Computed values

Ba₂Ag₉Al₈ [R3̄m, no. 166] / PBEsol / crystal density 6.71 g/cc / DOS(E_F) 0.42 per eV per atom
Si3H3OBr7·H2O [P1] / HSE06 / theoretical band gap 5.30 eV
Na₂CuTe₂ [Cmce, no. 64] / HSE06 / theoretical band gap 1.39 eV
CsAc₅Bi₄S₂ [P3̄m1, no. 164] / optB86b-vdW / crystal density 7.86 g/cc / E_hull (compound itself excluded from the hull) 28 meV/atom
ordered Cs₀.₅Rb₀.₅NbO₃ [P1̄, no. 2] / r2SCAN / mean atomic volume 17.7 Å³ per atom
Co₃FeGaSe₆ [P6₃, no. 173] / r2SCAN / heat of formation -0.37 eV/atom
CsMnIO₆ [P312, no. 149] / r2SCAN / mean atomic volume 16.8 Å³ per atom
vacancy-ordered double perovskite rubidium hexachloroplatinate / HSEsol / mean atomic volume 27.1 Å³ per atom [measured: volume = 26.81 Å³/atom (diffraction)]
KMg(CO3)F [P-6c2] / HSE06 / theoretical band gap 6.93 eV
TaOsIrSi [C2/m, no. 12] / r2SCAN / crystal density 16.72 g/cc / E_hull (compound itself excluded from the hull) 84 meV/atom / atomization energy per atom 7.54 eV/atom / DOS(E_F) 0.36 per eV per atom
Li₁₁Ga₃ [R3m, no. 160] / PBE / magnetic moment 0.00 Bohr magnetons per atom
YMoN₂I₂ [P2₁/m, no. 11] / r2SCAN+D4 (remark: the magnetic order is undecided) / magnetic moment 0.00 Bohr magnetons per atom
NiIr₃Si₂ [P2₁/m, no. 11] / r2SCAN / mean atomic volume 12.8 Å³ per atom
HgTe [C2/c] / r2SCAN / magnetic moment 0.00 Bohr magnetons per atom
CoNiBe2 [R-3m] / r2SCAN / crystal density 6.59 g/cc / E_hull (compound itself excluded from the hull) -3 meV/atom / atomization energy per atom 4.60 eV/atom / DOS(E_F) 0.30 per eV per atom
RhTeI [P21/m] / r2SCAN+D4 / mean atomic volume 28.2 Å³ per atom